Computed values

Within PET-OMat-S (machine-learned potential), ordered CdS₀.₅Se₀.₅ (space group I4̄2d, No. 122) (remark: without LO-TO splitting) is found to have a highest phonon wavenumber at q = 0 (without LO–TO splitting) of 259 cm-1. Experiment gives AgGaS2 (I-42d) a formation enthalpy of -302.8 kJ/mol (298 K, EMF). Within GGA-PBEsol, silver gallium sulfide (AgGaS₂) (space group P3m1, No. 156) is found to have an E_f of -0.41 eV/atom. As₃PTe₆ (space group Pm, No. 6) was studied in r2SCAN+D3(BJ) (remark: doubtful: the cells may differ in a second way, such as a distortion that only some of them made, so their differences needn't come from the stated change), where its mean NN distance equals 2.687 Å, its mean As–neighbor distance (6 nearest neighbors) equals 2.917 Å and its mean P–neighbor distance (6 nearest neighbors) equals 2.873 Å. Ti3NbAl4 (space group C2/m) was studied in r2SCAN+SOC, where its E_f equals -0.45 eV/atom. Within PET-OMat-S (machine-learned potential), Pt₂PdGa (space group P4/mmm, No. 123) is found to have an E_f of -0.39 eV/atom. Within HSE06 hybrid DFT, Ir₃PtGa₄ (space group P4/mmm, No. 123) is found to have an atomic volume of 14.1 Å³/atom. V5Pt3 (space group P-4m2) was studied in r2SCAN meta-GGA, where its wavenumber of the lowest-lying optical phonon at the Brillouin zone centre (negative if imaginary) equals 79.25 cm-1. Within WC, SrTiPt₂Sn (space group I4̄m2, No. 119) is found to have an average DOS within approximately ±0.2 eV of the Fermi level of 0.753 states/eV per atom. Within AM05, HfMoSn₂S₈ (space group C2/m, No. 12) (at 2 GPa) is found to have a computed VBM–CBM gap of 0.00 eV. Within DFT-LDA, ordered Hf₀.₅Zr₀.₅Cu (space group P4mm, No. 99) (on the lattice of HfZrAg2) is found to have a computed VBM–CBM gap of 0.00 eV. Within r2SCAN meta-GGA, WSi2C3 (space group Imm2) (+0.75% uniaxial strain along [001]) is found to have an atomic volume of 11.2 Å³/atom. Within HSE06 hybrid DFT, BaCdS2 (space group R-3m) is found to have a computed smallest direct gap of 3.600 eV. Sc₂ZrTiCu₈ (space group I4/mmm, No. 139) was studied in PBEsol+DMFT, where its computed VBM–CBM gap equals 0.00 eV. MgSc₂HfN₄ (space group P2/m, No. 10) was studied in optB88-vdW, where its average DOS within approximately ±0.2 eV of the Fermi level equals 0.032 states/eV per atom. Measurements on SrCu5 (P6/mmm) find a volume of 16.21 Å³/atom (diffraction). Within r2SCAN meta-GGA, SrCu5 (space group F-43m) is found to have an atomic volume of 15.3 Å³/atom. Within BEEF-vdW, ordered Ga₀.₇₅Al₀.₂₅P (space group P4̄m2, No. 115) is found to have an atomic volume of 21.0 Å³/atom.